Calculated properties

- monoclinic MoSeTe in Pm, #6: PBE+D3(BJ) formation energy -0.4 eV/atom
- alpha-TiBr3: PBE+D3(BJ) formation energy -1.4 eV/atom; vs experiment: formation enthalpy = -131.5 kcal/mol (BiI3 type, 298 K)
- orthorhombic Al2GaP2As in Imm2, #44: MACE-MPA-0 (machine-learned potential) formation energy -0.5 eV/atom
- InAlAsSb in R3m: PBEsol formation energy -0.1 eV/atom
- orthorhombic AuPb4 in Ccce, #68: SevenNet-l3i5 (machine-learned potential) formation energy -0.1 eV/atom
- trigonal CaZn2Sb2 in P-3m1, #164: PBEsol (remark: doubtful: it includes the strain energy of another functional's geometry) formation energy -0.4 eV/atom
- monoclinic PtSSe in P2_1/m, #11: PBE+rVV10L (remark: doubtful: it includes the strain energy of another functional's geometry) formation energy -0.4 eV/atom
- cubic MgCuSn in F-43m, #216: PBE formation energy -0.2 eV/atom
- rhombohedral MoW2N3 in R32, #155: PET-MAD-S 1.6 (machine-learned potential) formation energy -0.3 eV/atom
- rhombohedral InSe in R3m, #160: SevenNet-l3i5+D3(BJ) (machine-learned potential) formation energy -0.5 eV/atom; vs experiment: formation enthalpy = -118 kJ/mol (rhombohedral, 298 K)
- γ-AlH3: PBEsol+D3(BJ) formation energy 0.0 eV/atom; vs experiment: formation enthalpy = -7.1 kJ/mol (powder, DSC)
- trigonal Pt2SSe2Te in P3m1, #156: r²SCAN+D3(BJ) formation energy -0.4 eV/atom
- monoclinic ScGaAl2P4 in Pm, #6: PBEsol formation energy -0.6 eV/atom
- orthorhombic GaAlAs2 in Pmn2_1, #31: PET-OMat-S (machine-learned potential) formation energy -0.4 eV/atom
- orthorhombic HfPtSi2 in Pmn2_1, #31: PBE formation energy -0.6 eV/atom
- orthorhombic TaNbN2 in Imm2, #44: rev-vdW-DF2 (remark: doubtful: it includes the strain energy of another functional's geometry) formation energy -1.4 eV/atom